monoclinic ordered Mg0.5Zn0.5O [C2/m, #12], +3% (001) biaxial strain, out-of-plane dimension fixed | PBEsol | harmonic mean of the directional hole effective masses: 1.625 m_0 | E_strain: 19.62 meV atom⁻¹ | average in-plane stress (σxx + σyy)/2 (tensile > 0): 10.21 GPa
B1 AgBr, -0.5% equibiaxial strain in (111) | r2SCAN (remark: doubtful) | harmonic mean of the directional hole effective masses: 0.572 m_0; vs lab value: unstrained AgBr (Fm-3m): hole mass 0.79 m_e (single crystal, polaron mass; one of two values from band anisotropy, cyclotron resonance)
rhombohedral Hf3Si3N8 [R3, #146] | PBEsol | harmonic mean of the directional hole effective masses: 1.770 m_0
tetragonal Cs2PbSnCl6 [P4/mmm, #123], under +0.75% shear between [110] and [001] | vdW-DF-cx | harmonic mean of the directional hole effective masses: 0.154 m_0
orthorhombic TiSiO4 [Cmmm, #65], +1.5% equibiaxial strain in (010) | LDA | harmonic mean of the directional hole effective masses: 1.812 m_0
rhombohedral HfSSe [R3m, #160], ε = +2% along [1-100], all other strain components zero | PBE | harmonic mean of the directional hole effective masses: 0.362 m_0 | E_strain: 1.883 meV atom⁻¹ | applied uniaxial stress (σ > 0 for tension): 1.555 GPa
tetragonal MgSn3O4 [P4mm, #99] | LDA | harmonic mean of the directional hole effective masses: 1.059 m_0
rhombohedral WS2, ε_[0001] = +1%, uniaxial | LDA | harmonic mean of the directional hole effective masses: 0.667 m_0 | E_strain: 0.210 meV atom⁻¹ | applied uniaxial stress (σ > 0 for tension): 0.383 GPa; vs lab value: WS2 (single-layer 2H, P63/mmc): hole mass 0.45 m_e (monolayer, doped, 85 K, ARPES)
β-GaN | LDA | harmonic mean of the directional hole effective masses: 0.337 m_0; vs lab value: GaN (hexagonal, P63mc): hole mass 0.6 m_e (298 K)
trigonal ordered In0.5Al0.5N [P3m1, #156] | PBE+D3(BJ) | harmonic mean of the directional hole effective masses: 0.412 m_0
rhombohedral Hg2Ge2N3Cl3 [R3, #146] | PBEsol | harmonic mean of the directional hole effective masses: 0.733 m_0
periclase (MgO) | PW91 | harmonic mean of the directional hole effective masses: 0.868 m_0